HfVMnOs [F-43m] by SevenNet-0 (machine-learned potential) → volume 14.9 Å³ per atom
Hf<sub>2</sub>Nb<sub>2</sub>TiC<sub>5</sub> [I4mm], at 6 GPa by SCAN → volume 11.2 Å³ per atom
Pt<sub>4</sub>Pd<sub>2</sub>GeSi<sub>2</sub> [Immm], +1.5% uniaxial strain along [010] by PBE → volume 16.3 Å³ per atom
PtAu [P-6m2] by r2SCAN → volume 16.6 Å³ per atom
Pd9In2Sn [P-3m1] by WC → volume 15.9 Å³ per atom
Hf<sub>2</sub>ZrTiN<sub>4</sub> [Cmmm] by PET-MAD-S 1.6 (machine-learned potential) → volume 11.3 Å³ per atom
Hg<sub>4</sub>SSe<sub>3</sub> [P3m1], +1.2% biaxial strain in the (0001) plane by r2SCAN → volume 29.2 Å³ per atom
Co<sub>3</sub>CuBi<sub>8</sub> [R-3] by PBE → volume 24.0 Å³ per atom
Ti<sub>3</sub>MoAl<sub>8</sub> [Imm2], -3% biaxial strain in the (001) plane by MACE-MPA-0 (machine-learned potential) → volume 15.1 Å³ per atom
TiSn<sub>2</sub>Te<sub>6</sub> [P-3m1] by PBE+D3(BJ) → volume 28.6 Å³ per atom
Nb<sub>5</sub>N<sub>6</sub> [P6<sub>3</sub>/mcm] by PET-OMat-S (machine-learned potential) → volume 11.4 Å³ per atom [experimental value: volume = 11.02 Å³/atom (diffraction)]
In<sub>2</sub>AlPAs<sub>2</sub> [Cm] by PBE → volume 26.3 Å³ per atom
TaAl [P-6m2] by PBEsol → volume 16.9 Å³ per atom
Hg<sub>2</sub>Zn<sub>2</sub>S<sub>3</sub>Se [P3m1] by Stillinger-Weber (force field) → volume 23.1 Å³ per atom
La<sub>2</sub>FeVO<sub>6</sub> [P4/mmm] by PBEsol → volume 11.2 Å³ per atom
Ag2NiSn [F-43m], -1% uniaxial strain along [001] by PBE → volume 17.1 Å³ per atom